Calculated properties

When orthorhombic BaBr2 (Pnma, #62) is calculated with SCAN, the calculated Eg is 4.74 eV. We ran DFT-LDA on cubic Lu-Ni-Sn compound LuNi2Sn (Fm-3m, #225) (at the lattice parameters of LiNi2Sn) and found that its calculated Eg is 0.00 eV. We ran HSE06@PBE on rock-salt BaSe (Fm-3m, #225) and found that its calculated Eg is 2.71 eV. Experimentally, it has a band gap of 3.6 eV. When hexagonal BN (P-6m2, #187) (biaxial ε∥ = -1%, (0001) plane) is calculated with GW (G0W0@PBE), the calculated Eg is 6.04 eV. As measured, unstrained BN (P-6m2) has an optical gap of 6.04 eV (deep-UV cryogenic micro-photoluminescence of the exciton).